Experimentally, PbFeO(BO3) (Pnma) has a = 6.984, b = 5.974, c = 8.345 Å (diffraction, on the paper's own axes).
Task: estimate the DFT (r2SCAN) result for PbFeO(BO3) (Pnma).
Answer: lattice parameter a 7.046 Å, lattice parameter b 5.975 Å and cell parameter along the c axis 8.388 Å

Task: estimate the MS2 result for cubic SiP2O7 (Pa-3).
Answer: ΔEf -2.3 eV/atom

In the lab, PbTiO3 (P4mm) shows a volume of 12.68 Å³/atom (298 K, diffraction).
Q: What does DFT-LDA give for tetragonal PbTiO3 (P4mm)?
A: The volume per atom is 12 Å^3/atom.

Experiment gives Co (P63/mmc) a saturation moment per atom of 1.7 μB (hcp).
Q: What does vdW-DF-cx give for hcp Co (P6_3/mmc)?
A: The net magnetic moment μ is 1.6 μB/atom.

As measured, NaIO4 (I41/a) has a refractive index of 1.705 (H0_4, tetragonal, at 589 nm, in the basal plane).
Q: What does hybrid DFT (HSE06) give for scheelite-type NaIO4 (remark: of the electrons alone, at long wavelengths)?
A: The index of refraction (n) is 1.65 and the birefringence δ is 0.0365.

In experiments on Bi2Fe4O9 (Pbam), the volume is 13.43 Å³/atom (diffraction).
Q: What does r2SCANh give for Bi2Fe4O9 (Pbam)?
A: The volume per atom is 14 Å^3/atom.

Q: What does RPBE give for KEuSiS4 (P21)?
A: The lattice parameter a is 6.751 Å, the lattice parameter b is 6.915 Å, the cell parameter along the c axis is 8.970 Å and the unit-cell angle β is 106.36 degrees.

Task: estimate the PBE+D3 result for CsCl-type LaAg (Pm-3m).
Answer: ΔEf -0.2 eV/atom

Task: estimate the revPBE+D3 result for Ruddlesden-Popper Sr2TiO4 (remark: the highest of several in any direction).
Answer: νLO(Γ) 721 cm-1

Task: estimate the r2SCAN0 result for K2CrO4 (Pnma).
Answer: ω_max(Γ) with LO-TO splitting 1039 cm-1

Measurements on BaWO4 (I41/a) find a bulk modulus of 57 GPa (scheelite, powder x-ray diffraction under pressure).
Task: estimate the PBE+U result for scheelite-type BaWO4 (I41/a).
Answer: bulk modulus 55 GPa

Task: estimate the revPBE result for olivine-type Cd2GeO4.
Answer: ΔEf -1.2 eV/atom

Task: estimate the BEEF-vdW result for Ni3S2 (R32).
Answer: longitudinal velocity of sound 5.65 km/s, transverse elastic wave velocity 3.00 km/s and TD 415 K

Q: What does optB86b-vdW give for Y-123 (Ba2YCu3O7)?
A: The elastic stiffness coefficient c33 is 167 GPa, the elastic stiffness coefficient c44 is 53.8 GPa and the elastic stiffness coefficient c66 is 87.7 GPa.

As measured, Li2In2GeS6 (Cc) has a band gap of 3.45 eV.
Task: estimate the PBE0 result for Li2In2GeS6 (Cc).
Answer: computed minimum direct energy gap 3.87 eV

Task: estimate the BEEF-vdW result for stibnite Sb2S3.
Answer: elastic stiffness coefficient c33 27.4 GPa, elastic stiffness coefficient c44 21.3 GPa and elastic stiffness coefficient c66 2.8 GPa

Experimentally, CsYCdSe3 (Cmcm) has an optical gap of 2.54 eV (for light along the 11.1 Å axis, at an unstated temperature, by optical absorption, on a single crystal).
Task: estimate the r2SCANh result for CsYCdSe3 (Cmcm).
Answer: computed minimum direct energy gap 3.26 eV

Q: What does DFT (r2SCAN) give for B2 ScAl (Pm-3m)?
A: The ΔEf is -0.5 eV/atom.

Task: estimate the r2SCAN+U result for spinel LiTi2O4.
Answer: net magnetic moment μ 0.1 μB/atom

Task: estimate the LAK result for TiMn2 Laves phase.
Answer: spin magnetic moment of Ti 0.63 Bohr magnetons and spin magnetic moment of Mn 3.47 Bohr magnetons

In experiments on BiSCl (Pnma), the band gap is 1.89 eV (experimental value quoted from Springer Materials).
Task: estimate the r2SCANh result for demicheleite-(Cl) (BiSCl) (Pnma) (on the r2SCAN+rVV10 structure).
Answer: computed band gap 2.7 eV

Measurements on KSb5S8 (Pc) find an optical gap of 1.82 eV (crystalline).
Task: estimate the G0W0@r2SCAN result for KSb5S8 (Pc) (r2SCAN+rVV10 optimized structure).
Answer: computed minimum direct energy gap 2.38 eV

Experimentally, ThS2 (Pnma) has a formation enthalpy of -626.3 kJ/mol (298 K).
Q: What does HSEsol give for PbCl2-type ThS2 (Pnma)?
A: The ΔEf is -2.3 eV/atom.

As measured, HoPt2 (Fd-3m) has a volume of 18.23 Å³/atom (diffraction).
Q: What does PBE0 give for HoPt2 (Fd-3m)?
A: The volume per atom is 18 Å^3/atom.